Simulation summary

HSE06 predicts that AgSb2 in P-3m1 has a volume per atom of 25.7 A^3/atom.
PBEsol predicts that MgZn4S3Se2 in R3m (under uniaxial strain of +1.2% in the [1-100] direction) has a volume per atom of 21.2 A^3/atom.
r²SCAN+D3(BJ) predicts that Hf2TiS2Se4 in P3m1 has a volume per atom of 23.2 A^3/atom.
r²SCAN gives LaPdZn2Si in I4mm a volume per atom of 19.0 A^3/atom.
vdW-DF3-opt2 gives MoSi2-type Ti2Pd in I4/mmm ((110) in-plane biaxial strain of +0.75%) a volume per atom of 15.9 A^3/atom. Experimentally, unstrained Ti2Pd (I4/mmm) has a volume of 16.00 Å³/atom (diffraction).
r²SCAN gives InAlPSb in R3m (under uniaxial strain of -1.2% in the [1-100] direction) a volume per atom of 27.3 A^3/atom.
WC gives ordered Mg0.75Cd0.25Te in P-43m a volume per atom of 34.1 A^3/atom.
r²SCAN gives Ti2PtAu in Cmmm a volume per atom of 15.8 A^3/atom.
r²SCAN predicts that YScN2 in R3m has a volume per atom of 13.0 A^3/atom.
optB88-vdW predicts that BaPdPbSi2 in I4mm has a volume per atom of 24.6 A^3/atom.
PBEsol predicts that ZrWCoSi2 in I-4m2 has a volume per atom of 14.9 A^3/atom.
PBEsol predicts that InMgBi in F-43m (at 3 gigapascals) has a volume per atom of 28.2 A^3/atom.